Zr2SnGeSbTe (P4mm) by r2SCAN meta-GGA → average surface energy of the equilibrium crystal shape 0.53 J m-2, dominant facet family's share of the equilibrium crystal shape (ECS) area 63 %, equilibrium morphology flatness 3.46, degree of elongation of the equilibrium particle shape 1, Wadell sphericity of the Wulff polyhedron 0.72, formation energy at a particle size of 5 nm -0.572 eV/atom
Pt4Zn (I4/m), (231) surface by r2SCAN meta-GGA → vacuum work function 5.23 eV
Y3CsTe4 (R-3m, rhombohedral) by r2SCAN+rVV10 → net magnetic moment μ 0.00 μB per atom
IrNiGe2 (010) (P21/c, monoclinic), sites: 2 by the study of adsorption in the RPA (on RPBE's orbitals and structures) → energy of on-top H relative to its most favourable other adsorption site in the random phase approximation 0.18 eV
TcNaO3 (P21/m, monoclinic) by r2SCAN meta-GGA → maximum atomic magnetic moment μ_max 0.31 μB, μ_0M_s 0.00 T, absolute spin polarisation at the Fermi level 0.00 %, lowest energy among non-FM spin configurations, referenced to FM -166 meV per magnetic atom
Pd13Fe (011) (C2/m, monoclinic) by r2SCAN meta-GGA → surface formation energy 1.56 J m-2
AlCd2AgO4 (I-42m, tetragonal) by HSE06 hybrid DFT → calculated minimum vertical gap between the valence and conduction bands 1.78 eV
Bi3Al3W2Se13 (P312) by HSE06+D3 → calculated energy band gap 1.11 eV
TlSbO3 (Fd-3m, cubic) by HSE06 hybrid DFT → calculated energy band gap 0.67 eV
SnSr2 (P-62m, hexagonal) by r2SCAN+rVV10 → volume 38.1 Å^3/atom; vs lab value: SnSr2 (Pnma): volume 37.95 Å³/atom (diffraction)
Ta2Sr2O7 (P21/c, monoclinic) by HSE06 hybrid DFT → calculated minimum vertical gap between the valence and conduction bands 4.53 eV; vs lab value: Ta2Sr2O7 (Cmcm): band gap 4.6 eV
BaGdO2F (Imma) by r2SCAN+U, at the ground state's structure → estimated energy separation from the Ce³⁺ 5d state to the conduction band minimum 0.08 eV